K2CdCl4 (C2/m) by r²SCAN => atomic volume 27.3 Å³/atom
LaAlO (P4/nmm) by r²SCAN => atomic volume 22.6 Å³/atom
SnPb5O8 (P2/m) by PBEsol => atomic volume 16.0 Å³/atom
Ta5Fe (C2/m) by r²SCAN => atomic volume 16.8 Å³/atom
PdNb2Te6 (C2/m) by rVV10 => atomic volume 28.2 Å³/atom
La2CoAg (P2_1/m) by MACE-MPA-0 (machine-learned potential) => atomic volume 25.6 Å³/atom
GaSiO3 (P-31m) by r²SCAN => atomic volume 11.5 Å³/atom
WAlO4 (P2_1/c) by r²SCAN => atomic volume 10.1 Å³/atom; vs measured: WAlO4 (C2/m): volume = 9.78 Å³/atom (diffraction)